Calculated properties

Crystal	Symmetry	Case	Theory	Remark	Result	lab value
double perovskite Na2LiAlH6	-	-	RPA@r2SCAN	-	ΔEf -0.33 eV per atom	-
In2ScAl2N5	R3m, no. 160	-	PBEsol	-	mean atomic volume 13.2 Å³/atom	-
Al2BAs3	P3m1, no. 156	-	LDA	-	calculated VBM–CBM gap 0.43 eV	-
HfZrS2Te2	P-3m1	-	r2SCAN+rVV10	-	N(E) within ~0.2 eV of EF 0.271 states/eV per atom	-
Cu2Hg2Sc2TeS5	P1, no. 1	-	PET-OMAD-S (machine-learned potential)	-	ΔEf -0.77 eV per atom	-
Co3Si	Pm-3m, no. 221	-	MGGAC	-	net magnetic moment μ 1.20 μB per atom	-
Lu2HfZrN2O4	C2	-	r2SCAN+D3(BJ)	-	electron effective mass m* 0.60 m₀	-
CaY2InS	P4/mmm	on the lattice of CaLa2InS	r2SCAN	without LO-TO splitting	highest-frequency Γ mode without LO–TO splitting 400 1/cm	-
MgSnBr6	R-3, no. 148	(0001) plane strained biaxially by +1.5%	evGW@r2SCAN	-	calculated minimum vertical band gap 3.489 eV	-
Rb2SrCd2S4	C2/m, no. 12	-	PET-OMAD-S (machine-learned potential)	-	ΔEf -1.19 eV per atom	-
Ag5AuCu2	I4/mmm	-	r2SCAN	-	N(E) within ~0.2 eV of EF 0.262 states/eV per atom	-
RbK3Na2As2	P3m1, no. 156	-1% uniaxial deformation along [11-20]	HSE06	-	lowest zone-center optical phonon frequency (negative if imaginary) 49.75 1/cm	-
BeCu2SiSe4	I-42m, no. 121	-	r2SCAN	-	mean atomic volume 19.7 Å³/atom	-
AlAsO4	F-43m, no. 216	-	r2SCAN	without LO-TO splitting	highest-frequency Γ mode without LO–TO splitting 1107 1/cm	-
Ti2PdFeZn2In2	P-4m2, no. 115	-	r2SCAN+rVV10	doubtful	ΔEf -0.26 eV per atom	-
NbIrTiAl	F-43m	-	HISS	not the ground state	lowest zone-center optical phonon frequency (negative if imaginary) 177.1 1/cm	-
Cs2KYNb2O8	P3m1, no. 156	-	SevenNet-l3i5 (machine-learned potential)	-	ΔEf -2.57 eV per atom	-
Rb2HfBrI5	I4mm, no. 107	-	PBEsol	-	calculated minimum vertical band gap 1.944 eV	-
ordered AgZn0.5Cd0.5	I-4m2, no. 119	-	HSE06	-	calculated VBM–CBM gap 0.00 eV	-
FePdCu2	P4mm, no. 99	-1% uniaxial deformation along [100]	PBEsol	without LO-TO splitting	highest-frequency Γ mode without LO–TO splitting 268 1/cm	-
Sn2Si3C4Ge	R3m, no. 160	at 6 GPa	LDA	-	mean atomic volume 13.4 Å³/atom	-
MoCu2	Fd-3m	-	HSEsol+SOC	-	calculated VBM–CBM gap 0.00 eV	-
ordered Cd0.25Zn0.75O	P-4m2, no. 115	-	HSE06	-	calculated VBM–CBM gap 1.82 eV	Cd0.25Zn0.75O (alloy, P63mc): band gap = 2.46 eV (film, near-band-edge luminescence)
Ta5W	Cmmm, no. 65	-	r2SCAN	-	crystal density 17.08 g/cm^3; ⟨dNN⟩ 2.810 Å; unit-cell parameter a 4.634 Å; lattice parameter b 13.99 Å; unit cell dimension c 3.265 Å; mean bond length between the W site and its 8 nearest neighbours 2.809 Å	-